First-principles data

Cs2Ce2Se5 (Cmce) was studied in r2SCAN+rVV10, where its cell volume per atom equals 31.2 Å³/atom.

Zn4Ni2Ca3 (No. 12) was studied in r²SCAN, where its cell volume per atom equals 19.8 Å³/atom.

AgRhBa2 (No. 11) was studied in r²SCAN, where its cell volume per atom equals 31.5 Å³/atom.

Within r²SCAN, CuSc3O (No. 127) is found to have a cell volume per atom of 16.0 Å³/atom.

SnZr4C3 (No. 194) was studied in r²SCAN, where its cell volume per atom equals 15.6 Å³/atom.

Ni2V (No. 63) was studied in r²SCAN, where its cell volume per atom equals 11.2 Å³/atom. As measured, Ni2V (Immm) has a volume of 11.57 Å³/atom (diffraction).

C20H10ClFN2O (No. 2) was studied in r2SCAN+rVV10, where its cell volume per atom equals 10.2 Å³/atom.

PdSr3As2 (No. 62) was studied in r2SCAN+rVV10, where its cell volume per atom equals 27.5 Å³/atom.